DFT results

formula & space group & case & observed & theory & remark & atomic volume [A^3/atom] \\
\hline
CsSnCl$_{2}$Br perovskite & P4/mmm & +1% isotropic strain within the (001) plane & - & GGA-PBEsol & - & 36.1 \\
orthorhombic Co$_{2}$AlSb & Pmn2$_{1}$ & - & - & MACE-MPA-0 (machine-learned potential) & - & 14.2 \\
trigonal InGa$_{3}$Te$_{4}$ & P3m1 & - & - & PET-OMat-S+D3(BJ) (machine-learned potential) & - & 31.0 \\
rhombohedral In$_{4}$Br$_{7}$ & R$\bar{3}$m & - & volume 35.09 Å³/atom (diffraction) & r²SCAN & - & 36.2 \\
orthorhombic MnVO$_{4}$ & Cmmm & -2% isotropic strain within the (001) plane & - & GGA-PBE & - & 9.5 \\
orthorhombic BaO$_{2}$ (barium dioxide) & Cmmm & - & BaO2 (I4/mmm): volume 16.33 Å³/atom (diffraction) & GGA-PBE & doubtful: it relaxed to a cell whose proportions differ from the given one's by over 8% & 18.2 \\
cubic PbTiS$_{3}$ & Pm$\bar{3}$m & - & - & SCAN & - & 21.3 \\
tetragonal KMgSb & P4/nmm & -4.5% isotropic strain within the (110) plane & unstrained KMgSb (P4/nmm): volume 31.65 Å³/atom (diffraction) & r2SCAN+D4 & - & 29.5 \\
rutile TiO2 & P42/mnm & -0.75% biaxial strain in the (100) plane & unstrained TiO2 (P42/mnm): volume 10.41 Å³/atom (diffraction) & GGA-PBE & - & 10.6 \\
orthorhombic W$_{3}$MoSi$_{8}$ & Cmmm & +1% isotropic strain within the (100) plane & - & r²SCAN & - & 13.6 \\
trigonal TiCrAlC & P3m1 & at 6 GPa & - & SevenNet-l3i5 (machine-learned potential) & - & 12.0 \\
Au3Fe & C2/m & - & - & MACE-MPA-0 (machine-learned potential) & - & 16.8 \\